DFT results

LaAlSi [I41md] by r2SCAN => volume 23 A^3/atom
Li2ThAs2 [P-3m1] by HSE06+D3 => computed direct gap E_g^dir 1.69 eV, computed SOC-corrected band gap 1.24 eV, calculated density 6.31 g/cm³, signed distance to the hull of all other phases (positive above) 42 meV atom⁻¹
BaS3 [P-421m] by r2SCAN => volume 25 A^3/atom [expt.: BaS3 (P21212): volume 24.16 Å³/atom (diffraction)]
ZrSn2SeS5 [P3m1] by r2SCAN+rVV10 => formation energy from the elements -0.9 eV/atom
Bi4TeS2 [R-3m] by rev-vdW-DF2 => volume 30 A^3/atom
BaNF [C2/m] by r2SCAN => net magnetic moment μ 0.0 μB per atom
Ca2AuBi [Fm-3m] by PBE => calculated density 7.30 g/cm³, atomization energy per atom 3.19 eV/atom, total DOS at the Fermi energy 0.01 per eV per atom
Mg2In [I41/amd] by r2SCAN => solar absorptance of a flat surface 16 %, plasmonic quality factor −ε_1/ε_2 at 300 nm 3.99, R at 300 nm 86 %, T_vis (daylight, 10 nm thick film) 16 %
KCu2Si2 [I4/mmm] by r2SCAN => volume 17 A^3/atom
NaGe2H2(OH) [R-3m] by r2SCAN+rVV10 (remark: or more) => effective hole mass m_h* along the direction of largest mass 50 m0
Sr3Sc2O5I2 [Cmmm] by r2SCAN+rVV10 => effective mass of electrons 0.85 m0
YBi3O4S2 [Pm] by r2SCAN => calculated density 7.98 g/cm³, signed distance to the hull of all other phases (positive above) 41 meV atom⁻¹, atomization energy per atom 4.46 eV/atom
Li5NiCuSi2 [P21/m] by r2SCAN => formation energy from the elements -0.3 eV/atom
Ca(OH)F [Pnma] by r2SCAN => volume 13 A^3/atom
CoSb2O6 [P-31m] by r2SCAN+U => maximum on-site magnetic moment 2.69 μB, saturation magnetization 0.00 T, energetic preference for ferromagnetism over the lowest-lying alternative ordering -5 meV per magnetic atom [expt.: CoSb2O6 (P42/mnm): ordered moment 3.3 μB (for Co, give or take 0.2, extrapolated to 0 K, by neutron diffraction)]
γ-stannous fluoride by r2SCAN => highest zone-centre vibrational wavenumber excluding the longitudinal-optical (LO) shift 451 cm^-1, wavenumber of the most intense Raman band in the 120–400 cm⁻¹ region 372 cm^-1, dS/dΩ of the strongest Raman line within 120–400 cm⁻¹ 93.0 10⁻⁹ per cm and steradian, Raman efficiency summed over all non-longitudinal modes between 120 and 400 cm⁻¹ 138.1 10⁻⁹ per cm and steradian, area of the dominant Raman band in the 120–400 cm⁻¹ window normalised to the whole-spectrum area 28 %